First-principles data

Within DFT-PBEsol, hexagonal ZrNbRuC(112̄0) surface (No. 187) (film thickness 7.8 Å) is found to have a workfunction of 3.59 eV.
V substituting for Nb in NbMoRuC (P-6m2) (1 in 8) was studied in mBEEF, where its electronic DOS in a window of about ±0.4 eV centered on the Fermi energy equals 0.599 states/eV per atom.
tetragonal ScZrRuAg (No. 99) was studied in DFT-r2SCAN, where its cell length a equals 3.211 Å and its unit-cell parameter c equals 7.203 Å.
triclinic ZnCd₃Ge₄N₈ (No. 1) was studied in DFT-HSE06, where its mixing enthalpy with respect to Pna21 ZnGeN₂ and Pna21 CdGeN₂ equals 14.71 meV per atom.
A neutral Al-on-Na antisite in a sheet of NaAlP2Se6 (40-atom cell) was studied in DFT-HSE06, where its electron affinity χ equals 3.94 eV.
HfO2 (P42/nmc) was studied in DFT-r2SCAN, where its bulk modulus B0 equals 206 GPa. In the lab, HfO2 (PbCl2 type, Pnma) shows a bulk modulus of 340 GPa.
tetragonal SrPt₃Ga₄ (No. 123) was studied in PET-OMat-S (machine-learned potential), where its bulk modulus B0 equals 92 GPa.
Within PBEsol+SOC, orthorhombic Mn₃Re₃Cd₂Ge₄ (No. 65) is found to have a magnetic moment of 0.74 μ_B/atom.
Within DFT-PBEsol, In2Al2P3As (Cm) is found to have a calculated energy band gap of 0.87 eV.
orthorhombic Cs₂Pt₃Te₄(110) surface (No. 69) (film thickness 9.0 Å) was studied in DFT-HSE06, where its calculated energy band gap equals 0.00 eV.
The (101) surface of Sc4Zr5 (I4/mmm) (8.1 Å film) was studied in DFT-PBEsol, where its workfunction equals 3.38 eV.
rhombohedral BaFe₂P₂O₈ (No. 148) was studied in r2SCAN+rVV10, where its maximum local spin moment equals 3.586 μB. Experiment gives it an ordered moment of 5 μB (for Fe, powder neutron diffraction).
Within DFT-PBEsol, triclinic Hf₂Nb₁₆C₁₅ (No. 1) (two dopants in close proximity) is found to have an electronic DOS in a window of about ±0.4 eV centered on the Fermi energy of 0.307 states/eV per atom.
Within DFT-PBEsol, a Ga-on-Zn substitution (next to 4 Ir and 6 Zn) in monoclinic SrIr₅Zn₇ (No. 5) (1 out of 14) is found to have a substitution energy E_sub of -0.41 eV.
Within vdW-DF-cx, tetragonal LaZrGe (No. 139) is found to have an electronic DOS in a window of about ±0.4 eV centered on the Fermi energy of 1.250 states/eV per atom.
Within DFT-PBEsol, Sr substituting for Ba in LiBa4Sb3O12 (Im-3m) (1 in 8) is found to have a substitution energy E_sub of 0.16 eV.
Within DFT-r2SCAN, a neutral Si-on-Ni antisite in monoclinic TiNiSi₄ (No. 12) (36-site supercell) is found to have an average displacement of first-nearest-neighbor atoms away from the defect site of 0.105 Å and a maximum atomic displacement in the host lattice of 0.181 Å.
Within PET-OMat-S (machine-learned potential), a Sb-on-As substitution in hexagonal CeNiAs (No. 187) (1 out of 8) is found to have a substitution energy E_sub of 0.97 eV.
Within r2SCAN+rVV10, a Ga-on-Al substitution in rhombohedral BaPd₂Al (No. 166) (1 out of 8) is found to have a substitution energy E_sub of 0.09 eV.
A Cl-on-O substitution (next to 3 Lu) in hexagonal Y₂LuScO₆ (No. 187) (1 out of 18) was studied in r2SCAN+rVV10 (remark: doubtful), where its total magnetic moment per cell equals 0.458 μB and its maximum local spin moment equals 0.019 μB.
Within N12-SX, a Hg-on-Tl substitution in monoclinic Cs₂TlAs (No. 11) (x_Hg = 25%) (remark: doubtful: a missing or small moment may come from starting with too little spin, or none) is found to have a total magnetic moment per cell of 0.000 μB and a maximum local spin moment of 0.000 μB.
The (100) surface of Mn3Zn2Ga2 (C2/m) (9.0 Å film) was studied in DFT-PBEsol, where its workfunction equals 4.35 eV.
A neutral N-on-Ag antisite in triclinic AgCN₄H₄ (No. 2) (pure-element reservoirs, 40-atom supercell) was studied in rVV10, where its formation energy equals 3.70 eV.
The (10-10) surface of Ba2LaAg6 (P6/mmm) (7.2 Å film) was studied in DFT-HSE06 (remark: doubtful), where its electronic DOS in a window of about ±0.2 eV centered on the Fermi energy equals 0.572 states/eV per atom.